According to r2SCAN+rVV10, KTaI3Cl3 (space group R3m) has a formation energy of -1.3 eV per atom.
At the r2SCAN+D4 level, NHCl4 (space group P-1) shows a formation energy of 0.0 eV per atom.
According to r2SCAN+rVV10, RuICl7 (space group C2) has a formation energy of -0.6 eV per atom.
According to PBEsol, AlBO3 (space group C2/c) has a formation energy of -2.8 eV per atom.
At the r²SCAN level, MgOs (space group P4/mmm) shows a formation energy of 0.4 eV per atom.
As measured, Ca(OH)2 (P-3m1) has a formation enthalpy of -986.09 kJ/mol (single crystal, 298.15 K, solution calorimetry). At the PBE level, CaO·H2O (space group Pnma) shows a formation energy of -1.8 eV per atom.
At the r2SCAN+U level, Y2CoTiO6 (space group P21/m) shows a formation energy of -3.3 eV per atom.
In the lab, LiMnO2 (Pmmn) shows a formation enthalpy of -839.4 kJ/mol, or -2.175 eV/atom (powder, 300 K). According to r2SCAN+U, LiMnO2 (space group I41/amd) has a formation energy of -2.1 eV per atom.
At the r2SCAN+rVV10 level, NaZrO(PO4) (space group C2/c) shows a formation energy of -3.0 eV per atom.
At the r²SCAN level, Cr2OsSi (space group F-43m) shows a formation energy of -0.2 eV per atom.
At the r2SCAN+U+rVV10 level, AlMoBr8 (space group Cmcm) shows a formation energy of -0.8 eV per atom.
At the r2SCAN+rVV10 level, KCrVO6 (space group P-1) shows a formation energy of -2.2 eV per atom.
At the r2SCAN+D4 level, V4Se5S4I4 (space group P4/nmm) shows a formation energy of -0.7 eV per atom.
According to PBE, ZnBr6 (space group I41/a) has a formation energy of -0.4 eV per atom.
According to r2SCAN+rVV10, MnCuP (space group Fddd) has a formation energy of -0.4 eV per atom.
According to r²SCAN, VSCl (space group I41md) has a formation energy of -1.4 eV per atom.
According to PBE, BaFe2O3S (space group P-31m) has a formation energy of -1.6 eV per atom.
According to r2SCAN+D4, Si4HBr (space group P2/m) has a formation energy of -0.2 eV per atom.
At the PBE level, Li5Sn (space group Cmcm) shows a formation energy of -0.3 eV per atom.
According to r2SCANh, HfTaO4 (space group C2/m) has a formation energy of -3.3 eV per atom.
According to r²SCAN, Ba2SrY4O9 (space group R3c) has a formation energy of -3.5 eV per atom.
According to r²SCAN, Tl3TaS4 (space group I-43m) has a formation energy of -0.8 eV per atom.
According to r2SCAN+rVV10, Rb2Ba2Te3 (space group I213) has a formation energy of -1.7 eV per atom.
According to r²SCAN, EuAgIn (space group Imm2) has a formation energy of -0.5 eV per atom.